How well do first-principles methods describe CaPd5 (P6/mmm)?

Lattice constant a: calculated: LDA 5.207 Å; PBEsol 5.256 Å; PBE 5.344 Å | experiment: 5.147 Å (diffraction)
Volume: calculated: PBE 18.4 Å³/atom; SevenNet-0 (machine-learned potential) 18.56 Å³/atom; CHGNet 0.3.0 (machine-learned potential) 18.64 Å³/atom; r2SCAN+rVV10 17.65 Å³/atom; r2SCAN 17.9 Å³/atom; PET-OMAD-S (machine-learned potential) 17.5 Å³/atom; WC 17.67 Å³/atom; MACE-MPA-0 (machine-learned potential) 18.63 Å³/atom; RPBE 18.99 Å³/atom; LDA 16.97 Å³/atom; PBEsol 17.48 Å³/atom; PET-OMat-S (machine-learned potential) 18.41 Å³/atom; PW91 18.32 Å³/atom; rVV10 18.75 Å³/atom | experiment: 16.15 Å³/atom (diffraction)
Lattice constant c: calculated: PBEsol 4.385 Å; LDA 4.343 Å; PBE 4.462 Å | experiment: 4.224 Å (diffraction)